Calculated properties

DFT (PBEsol) predicts that tetragonal intermetallic Fe3RuCu2Al6 [No. 107] has a net spin moment of 0.0 μB/atom. MACE-MPA-0 (machine-learned potential) predicts that monoclinic ZnSiPSb [No. 9] has an average volume per atom of 23 Å3/atom. r2SCAN meta-GGA gives rhombohedral intermetallic Ti2HfMo2 [No. 166] a DOS near E_F (about ±0.2 eV) of 1.074 states/eV per atom, a direction-averaged Drude plasma frequency of 3.779 eV, an intraband plasma frequency ω_p (E ∥ ab) of 3.305 eV, a c-axis unscreened plasma energy of 4.582 eV, a direction-averaged ρλ of 10.61 10⁻¹⁶ Ω m² and an ab-plane ρ × λ of 12.44 10⁻¹⁶ Ω m². PET-MAD-S 1.6 (machine-learned potential) gives orthorhombic Li4K2PSb [No. 25] a bulk modulus K of 22 GPa. PET-OMat-S (machine-learned potential) predicts that tetragonal intermetallic TaWIr6 [No. 123] has a C44 of 246.8 GPa, a Voigt-Reuss-Hill Poisson ratio ν_VRH of 0.239, a polycrystalline P-wave velocity of 5.258 km s⁻¹, a transverse elastic wave velocity in the polycrystal of 3.079 km s⁻¹ and a Debye temperature Θ_D from the average sound velocity of 412.7 K. HSE06 hybrid DFT predicts that MgSeO4 [I-4] (-0.75% biaxial strain in the (001) plane) has a computed E_g (direct) of 6.306 eV. SevenNet-l3i5 (machine-learned potential) gives Pb2AlTaO6 [Fm-3m] a bulk modulus K of 177 GPa. HSE06 hybrid DFT predicts that tetragonal intermetallic Ba2CaAu [No. 123] has a frequency of the lowest Γ-point optical mode (negative values denote imaginary frequencies) of 44.95 cm^-1. r2SCAN meta-GGA gives cubic intermetallic ZrPtPdIn [No. 216] an average volume per atom of 18 Å3/atom. DFT-LDA predicts that tetragonal titanium germanide Ti2Ge [No. 139] has an average volume per atom of 15 Å3/atom. HSEsol predicts that trigonal Ta2TiSiC4 [No. 156] has a bulk modulus K of 216 GPa. DFT (PBEsol) predicts that monoclinic SnCdK2S3Se [No. 8] has a frequency of the lowest Γ-point optical mode (negative values denote imaginary frequencies) of 52.97 cm^-1, an average high-frequency dielectric constant of 4.844 and an isotropically averaged refractive index n(λ → ∞) of 2.201. LDA (VWN) gives cubic potassium cadmium iridium hydride KCdIrH6 [No. 216] a computed E_g (direct) of 3.088 eV. SevenNet-l3i5+D3(BJ) (machine-learned potential) predicts that tetragonal BiLiOSe [No. 129] ((001) plane strained biaxially by -1.5%) has a strain energy per atom of 3.602 meV/atom and an avg. in-plane stress (+ = tension) of -2.231 GPa. DFT-LDA predicts that trigonal scandium indium lead bromide ScInPbBr6 [No. 149] has a Debye temperature Θ_D from the average sound velocity of 110.5 K. MACE-MPA-0 (machine-learned potential) gives rhombohedral ZnPb4S4Se [No. 160] a formation energy from the elements of -0.4 eV/atom. r2SCAN meta-GGA gives trigonal Al2NP [No. 156] ((0001) plane strained biaxially by +0.5%) (remark: without LO-TO splitting) a highest Γ-point phonon frequency of 753 cm^-1. MS1 predicts that tetragonal lanthanum manganese iron silicide LaMnFeSi2 [No. 119] has a net spin moment of 1.1 μB/atom. PET-MAD-S 1.6 (machine-learned potential) gives β-Si3N4 [P63/m] (at 9 GPa) an average volume per atom of 10 Å3/atom. Experiment gives Si3N4 (P63/m) at ambient pressure a volume of 10.39 Å³/atom (200 K, diffraction). DFT (PBEsol) predicts that Ba2BeN2 [I4/mmm] (+0.75% uniaxial strain along [100]) (remark: without LO-TO splitting) has a highest Γ-point phonon frequency of 1177 cm^-1. r²SCAN+rVV10 gives hexagonal WTe2 (tungsten(IV) telluride) [No. 187] an average volume per atom of 28 Å3/atom. r2SCAN meta-GGA predicts that Li3SbSe4 [I-42m] (remark: without LO-TO splitting) has a highest Γ-point phonon frequency of 355 cm^-1. HSE06 hybrid DFT gives tetragonal strontium iridium cobalt silicide SrIrCoSi2 [No. 119] a formation energy from the elements of -0.7 eV/atom. OFR2 predicts that tetragonal intermetallic Ta2NbRu [No. 123] ((100) plane strained biaxially by -0.75%) has a DOS near E_F (about ±0.2 eV) of 0.500 states/eV per atom, an average Fermi velocity of 5.542 10⁵ m/s, a strain energy per atom of 2.430 meV/atom and an avg. in-plane stress (+ = tension) of -2.601 GPa. r2SCAN meta-GGA gives rhombohedral intermetallic Hf2V3Co [No. 166] (+1% strain applied along the [11-20] axis) an average transverse strain of -0.322 %. DFT-LDA gives cubic intermetallic ZrPtCoAl [No. 216] (remark: not the ground state; doubtful) a formation energy from the elements of -0.8 eV/atom. HSE06 hybrid DFT predicts that Cs2PdF6 [P-3m1] (at 5 GPa) has a computed band gap of 4.3 eV. DFT (PBEsol) gives LuMo5 [P4/mmm] a DOS near E_F (about ±0.2 eV) of 0.744 states/eV per atom, a Hill-averaged shear modulus G_H of 93.09 GPa, a Hill Young's modulus E_H of 240.7 GPa, a C11 of 367.5 GPa, a C12 of 132.4 GPa and a C13 of 117.4 GPa. MACE-MPA-0+D3(BJ) (machine-learned potential) predicts that cubic IrNaRbCsCl6 [No. 216] (remark: doubtful: the cell and its end members may not have kept one structure) has a mixing enthalpy with respect to Fm-3m Rb2NaIrCl6 and Fm-3m Cs2NaIrCl6 of 0.764 meV/atom. DFT (PBEsol) gives orthorhombic NbTiSiGe [No. 25] a DOS near E_F (about ±0.2 eV) of 0.598 states/eV per atom, an average Fermi velocity of 4.599 10⁵ m/s, a direction-averaged Drude plasma frequency of 5.498 eV and a direction-averaged ρλ of 10.06 10⁻¹⁶ Ω m². DFT (PBEsol) gives hexagonal intermetallic LaRh3Al2 [No. 191] (same cell size and shape as LaAg3Al2) a direction-averaged Drude plasma frequency of 4.931 eV, an intraband plasma frequency ω_p (E ∥ ab) of 3.447 eV, a c-axis unscreened plasma energy of 7.014 eV, a direction-averaged ρλ of 10.68 10⁻¹⁶ Ω m², an ab-plane ρ × λ of 18.29 10⁻¹⁶ Ω m² and a (ρλ)_c of 5.827 10⁻¹⁶ Ω m². DFT (PBEsol) predicts that tetragonal intermetallic CaIn2GaAl [No. 119] has a (ρλ)_c of 55.17 10⁻¹⁶ Ω m².